lanthanum orthoniobate [P2₁]
functional: SCAN+rVV10
computed widest band gap in the vicinity of the Fermi level: 3.500 eV
computed electronic gap between occupied and empty levels: 3.500 eV
measured: LaNbO4 (C2/c): optical gap 4.35 eV (from a fit that allows for excitons, at an unstated temperature, by diffuse reflectance, on a powder)

Sr2GeO4 [P21/c], Fe substituting for Ge, 1 in 4
functional: DD-r²SCANH
remark: doubtful
computed widest band gap in the vicinity of the Fermi level: 3.200 eV

AgY₃Ca₃S₈ [R-3m], neutral sulfur vacancy defect (v(S)) (6-fold site), 30-atom supercell
functional: HSE06
computed widest band gap in the vicinity of the Fermi level: 1.256 eV
computed electronic gap between occupied and empty levels: 1.256 eV

tetragonal perovskite strontium hafnium oxide, strontium-site rubidium (Rb(Sr)), 1-in-8 replacement
functional: RS-DDH
remark: doubtful: the k-mesh, or the interpolation on it, may be too coarse
computed widest band gap in the vicinity of the Fermi level: 5.683 eV
measured: undoped SrHfO3 (cubic perovskite, Pm-3m): band gap 6.1 eV

Ag₃NO₃Se [R3c], nitrogen-site phosphorus (P(N)), 1-in-4 replacement
functional: M06
computed widest band gap in the vicinity of the Fermi level: 2.527 eV
computed electronic gap between occupied and empty levels: 2.527 eV

SnCuLa₃S₇ [P6₃], sulfur-site arsenic (As(S)) (site 3 of 3), 1-in-28 replacement
functional: DD-RSH-CAM
computed widest band gap in the vicinity of the Fermi level: 1.492 eV
computed electronic gap between occupied and empty levels: 1.298 eV
total magnetic moment per cell: 1 Bohr magnetons
max. atomic spin moment m_s: 0.291 Bohr magnetons

Na2LaO6I [R-3], Ba substituting for La, 1 in 7
functional: r2SCAN
computed widest band gap in the vicinity of the Fermi level: 3.467 eV
computed electronic gap between occupied and empty levels: 0.000 eV

ReOF2, Mn substituting for Re in a sheet, 1 in 8
functional: HSE06
remark: doubtful: the moment doesn't fit the electron count, so bands are partly filled on this k-mesh
computed widest band gap in the vicinity of the Fermi level: 0.357 eV
computed electronic gap between occupied and empty levels: 0.000 eV
total magnetic moment per cell: 1 Bohr magnetons
max. atomic spin moment m_s: 3.341 Bohr magnetons

GaIn₆As₇ [I-4m2], neutral interstitial lithium (Liᵢ), 28-atom supercell
functional: HSE06
computed widest band gap in the vicinity of the Fermi level: 0.284 eV
computed electronic gap between occupied and empty levels: 0.000 eV

RaSrHfSnO6 [F-43m], Y substituting for Ra, 1 in 4
functional: TM
computed widest band gap in the vicinity of the Fermi level: 3.875 eV
computed electronic gap between occupied and empty levels: 0.000 eV

Cd₃Se₂Te [I-4m2], neutral interstitial oxygen (Oᵢ), 30-atom supercell
functional: RS-DDH
computed widest band gap in the vicinity of the Fermi level: 1.328 eV
computed electronic gap between occupied and empty levels: 1.328 eV

Bi₂SrO₆ [P-31m], bismuth-site titanium (Ti(Bi)), 1-in-6 replacement
functional: CAM-B3LYP
remark: doubtful: the run may have ended in a false, metastable or unconverged electronic or spin state
computed widest band gap in the vicinity of the Fermi level: 3.145 eV
computed electronic gap between occupied and empty levels: 0.000 eV
measured: undoped Bi2SrO6 (P-31m): optical gap 2.0 eV (diffuse reflectance)

ZnYCsTe₃ [Cmcm], zinc-site gold (Au(Zn)), 1-in-6 replacement
functional: HSE06
computed widest band gap in the vicinity of the Fermi level: 2.009 eV
computed electronic gap between occupied and empty levels: 0.000 eV

W₂BaO₆ [C2/m], tungsten-site niobium (Nb(W)), 1-in-8 replacement
functional: r²SCAN+rVV10
computed widest band gap in the vicinity of the Fermi level: 1.592 eV
computed electronic gap between occupied and empty levels: 0.000 eV

AgRuF₆ [R-3]
functional: CAM-B3LYP
computed widest band gap in the vicinity of the Fermi level: 4.594 eV
computed electronic gap between occupied and empty levels: 4.594 eV
max. atomic spin moment m_s: 2.277 Bohr magnetons

Zn₃Cd₂O₅ [R-3m]
functional: revPBE0
computed widest band gap in the vicinity of the Fermi level: 2.378 eV
computed electronic gap between occupied and empty levels: 2.378 eV
measured: Cd0.4Zn0.6O (alloy, wurtzite, P63mc): optical gap 2.95 eV (direct, electrodeposited polycrystalline film, optical transmission)

Mo₃S₅Se [P3m1], neutral sulfur-on-selenium antisite defect (S(Se)), 36-atom supercell
functional: HSE06
computed widest band gap in the vicinity of the Fermi level: 1.142 eV
computed electronic gap between occupied and empty levels: 1.142 eV

magnesium monoxide, magnesium-site lutetium (Lu(Mg)), 1-in-27 replacement
functional: LDA
computed widest band gap in the vicinity of the Fermi level: 4.394 eV
computed electronic gap between occupied and empty levels: 0.000 eV
measured: undoped MgO (magnesia, Fm-3m): band gap 7.8 eV

β-gallium mononitride, nitrogen-site chlorine (Cl(N)), 1-in-16 replacement
functional: DD-PBE0
remark: doubtful: the moment doesn't fit the electron count, so bands are partly filled on this k-mesh
computed widest band gap in the vicinity of the Fermi level: 1.463 eV
computed electronic gap between occupied and empty levels: 0.000 eV
total magnetic moment per cell: 1.5 Bohr magnetons
max. atomic spin moment m_s: 0.046 Bohr magnetons
measured: undoped GaN (zincblende, F-43m): band gap 3.28 eV

lithium trititanate [P2₁/m], titanium-site niobium (Nb(Ti)) (site 3 of 3), 1-in-12 replacement
functional: PBEsol
computed widest band gap in the vicinity of the Fermi level: 3.160 eV
computed electronic gap between occupied and empty levels: 0.000 eV

In₂TlRbI₄ [P2/m], thallium-site mercury (Hg(Tl)), 1-in-4 replacement
functional: optPBE-vdW
computed widest band gap in the vicinity of the Fermi level: 1.697 eV
computed electronic gap between occupied and empty levels: 0.000 eV

Hg₆CdTe₇ [R3m]
functional: LC-ωPBE
computed widest band gap in the vicinity of the Fermi level: 4.309 eV
computed electronic gap between occupied and empty levels: 4.309 eV

BaO₈Cl₂ [Fddd]
functional: DSH
computed widest band gap in the vicinity of the Fermi level: 10.91 eV
computed electronic gap between occupied and empty levels: 10.91 eV

CaO₄Cl₂, neutral calcium vacancy defect (v(Ca)) in a sheet, 28-atom supercell
functional: HISS
computed widest band gap in the vicinity of the Fermi level: 4.712 eV
computed electronic gap between occupied and empty levels: 0.000 eV
total magnetic moment per cell: 2 Bohr magnetons
max. atomic spin moment m_s: 0.082 Bohr magnetons

Y₂H₂BrI₃ [P3m1]
functional: rev-vdW-DF2
computed widest band gap in the vicinity of the Fermi level: 2.869 eV
computed electronic gap between occupied and empty levels: 2.869 eV

alpha-cristobalite GeO2 [P41212], Pb substituting for Ge, 1 in 8
functional: PBEsol
computed widest band gap in the vicinity of the Fermi level: 2.244 eV
computed electronic gap between occupied and empty levels: 2.244 eV
measured: undoped GeO2 (rutile, P42/mnm): band gap 4.68 eV (10 K, optical absorption)

InAl5PAs5 [P1]
functional: r²SCAN+D3(BJ)
computed widest band gap in the vicinity of the Fermi level: 1.796 eV
computed electronic gap between occupied and empty levels: 1.796 eV

CsNa2As [Pmmn], neutral Na vacancy, 32-atom cell
functional: HSE06
computed widest band gap in the vicinity of the Fermi level: 0.728 eV
computed electronic gap between occupied and empty levels: 0.000 eV

Cu₅LaBa₂S₆ [C2/m]
functional: r2SCAN
computed widest band gap in the vicinity of the Fermi level: 1.045 eV
computed electronic gap between occupied and empty levels: 1.045 eV

Co₂VNbGe₂ [Pm], cobalt-site iridium (Ir(Co)) (site 1 of 8), 1-in-16 replacement
functional: DD-PBE0
computed widest band gap in the vicinity of the Fermi level: 0.989 eV
computed electronic gap between occupied and empty levels: 0.989 eV

In₂Sc₃YN₆ [P3m1]
functional: HSE06
computed widest band gap in the vicinity of the Fermi level: 1.544 eV
computed electronic gap between occupied and empty levels: 1.544 eV

ZnO2 [Pa-3], Mg substituting for Zn, 25% Mg
functional: PBEsol
computed widest band gap in the vicinity of the Fermi level: 2.445 eV
computed electronic gap between occupied and empty levels: 2.445 eV
measured: ZnO2 (Pa-3): band gap 4.5 eV (nanostructure, optical measurement)